Computed values

crystal; space group; case; theory; volume [Å^3/atom]; experiment
cubic ScPb2PS6; Fm-3m, no. 225; P = 8 GPa; DFT-PBEsol; 18.8; -
orthorhombic MnCoNi2; Pmmm, no. 47; uniaxially strained by +0.75% along [010]; DFT-PBE; 11.5; -
monoclinic W3GeSi5; Cm, no. 8; (010)-plane biaxial strain: -1%; PET-OMat-S (machine-learned potential); 13.7; -
orthorhombic Cd7S3Se2Te2; Imm2, no. 44; (010)-plane biaxial strain: +0.5%; DFT-PBE; 30.0; -
monoclinic Fe2Ga3Al3; P2/m, no. 10; -; DFT-PBE; 16.0; -
tetragonal KAlNb2O6; P4/mmm, no. 123; -; DFT-r2SCAN; 12.8; -
tetragonal Al3As2Sb; I-4m2, no. 119; -; DFT-r2SCAN; 25.0; -
YNbO4; P-4m2; at 20 GPa; DFT-r2SCAN; 10.5; YNbO4 (C2/c) at ambient pressure: volume 12.22 Å³/atom (diffraction)
cubic Hf3NbO8; Pm-3m, no. 221; -; DFT-PBEsol; 10.5; -
AlGaSe2Te; R3m; -; PBE+D3(BJ); 22.9; -
trigonal SnGe; P3m1, no. 156; -; DFT-r2SCAN; 29.0; -
tetragonal AgAlTe2; I-42d, no. 122; (001)-plane biaxial strain: +1.5%; SevenNet-l3i5+D3(BJ) (machine-learned potential); 30.3; unstrained AgAlTe2 (I-42d): volume 29.31 Å³/atom (diffraction)
FeSi-type OsSi; -; -; DFT-PBE; 13.7; volume 13.22 Å³/atom (diffraction)
rhombohedral InGa5As6; R3, no. 146; -; SevenNet-0 (machine-learned potential); 24.7; -
antifluorite Li2S; -; -; DFT (LDA); 14.4; volume 15.62 Å³/atom (diffraction)
MgHgSe10; C2/m; -; SevenNet-l3i5 (machine-learned potential); 27.6; -
rhombohedral ScIn2GaO6; R3, no. 146; (0001)-plane biaxial strain: +1%; DFT (LDA); 11.6; -
monoclinic Co4NiSi10; C2/m, no. 12; -; GFN1-xTB (tight binding); 13.8; -
SnSiC2; P3m1; -; MACE-MPA-0 (machine-learned potential); 13.5; -
tetragonal Zn2CdHgSe4; P-42m, no. 111; -; Stillinger-Weber (force field); 25.2; -
rhombohedral SnGe3; R3m, no. 160; (11-20)-plane biaxial strain: +1%; PBE+D3(BJ); 26.7; -
trigonal TiSiC2; P3m1, no. 156; P3m1 site ordering, fraction of unlike pairs = 12%; SevenNet-l3i5 (machine-learned potential); 11.7; -
monoclinic Na2ZnO2; P21/c, no. 14; -; DFT-PBE; 13.6; -
zinc-blende SiGe; -; (110)-plane biaxial strain: +1.2%; PBE+rVV10L; 22.4; -